Simulation summary

When Rh6PdCu (C2/m) ((001)-plane biaxial strain: +0.75%) is calculated with PET-OMat-S (machine-learned potential), the strain energy per atom is 1.718 meV per atom and the half-trace of the in-plane stress tensor (compression negative) is 2.623 GPa.

In experiments on Ca2CuO3 (Immm), a = 3.259, b = 3.779, c = 12.239 Å (diffraction, on the paper's own axes). In experiments on Ca2CuO3 (Immm) at ambient pressure, the density is 4.28 g/cm³ (single crystal, directly measured density). We ran DFT (r2SCAN) on Ca2CuO3 (Immm) (at 10 GPa) and found that its a is 3.129 Å, its cell length b is 3.716 Å, its unit-cell edge length c is 11.90 Å, its mass density is 4.600 g/cc, its avg. NN distance r_NN is 2.010 Å and its shortest Ca–neighbor distance in the first coordination shell is 2.257 Å.

We ran PET-OMAD-S (machine-learned potential) on HfV2C2 (C2/m) (ordered variant in Immm) and found that its cell volume per atom is 12 Å^3/atom.

We ran DFT (r2SCAN) on Ca2CrO4 (I4/mmm) and found that its a is 3.692 Å, its unit-cell edge length c is 12.02 Å, its mass density is 3.974 g/cc, its avg. NN distance r_NN is 2.002 Å, its shortest Cr–neighbor distance in the first coordination shell is 1.846 Å and its longest Cr–neighbour distance in the first coordination sphere is 1.969 Å.

When NbMoCr3C2 (Cm) (uniaxial strain ε = +1% along [001]) is calculated with DFT-PBEsol (remark: doubtful: the average over energy may be far from the value at the Fermi level itself, and can even change the other way), the density of states N(E) averaged over approximately E_F ± 0.2 eV is 0.660 states/eV per atom.

When La4Pt2Pd2As3P (C2) (-2% biaxial strain in the (001) plane) is calculated with DFT (r2SCAN) (remark: doubtful), the strain energy per atom is 15.52 meV per atom.

When ZrVNi2Si4 (P4mm) is calculated with DFT-PBEsol, the magnetization M is 0.0 μB per atom.

We ran mTASK on ScB4N5 (Imm2) and found that its calculated lowest direct bandgap is 0.944 eV.

When SrHfTeO6 (P312) is calculated with MACE-MPA-0 (machine-learned potential), the elastic stiffness coefficient c44 is 34.54 GPa, the polycrystalline Poisson's ratio ν (Hill average) is 0.288, the longitudinal acoustic velocity (polycrystalline average) is 4.997 km s⁻¹, the transverse elastic wave velocity in the polycrystal is 2.726 km s⁻¹ and the θ_D from the mean sound velocity is 364.8 K.

We ran optB86b-vdW on B20 chromium monogermanide (tetrahedral spin order) and found that its cell volume per atom is 13 Å^3/atom.

When Ru2CoNiAl4 (P4mm) is calculated with mBEEF, the cell volume per atom is 12 Å^3/atom.

We ran vdW-DF-cx on HfTi2S6 (C2/m) (fixed HfZr2S6 cell) and found that its calculated energy band gap is 0.4 eV.

We ran DFT (r2SCAN) on MoIr8 (I4/mmm) and found that its calculated energy band gap is 0.0 eV.

We ran SCAN+rVV10 on Ge3Si3N8 (R3) and found that its conduction-band effective mass is 0.35 m_0.

We ran DFT (r2SCAN) on In3Ga3PAs5 (R3) (uniaxial strain ε = -0.5% along [0001]) and found that its cell volume per atom is 25 Å^3/atom.

We ran DFT (r2SCAN) on Ag2Zn5Al (Pbam) ((010)-plane biaxial strain: +1%) and found that its longest Zn–neighbour distance in the first coordination sphere is 2.871 Å and its relative change in the (010) interplanar spacing is -1.083 %.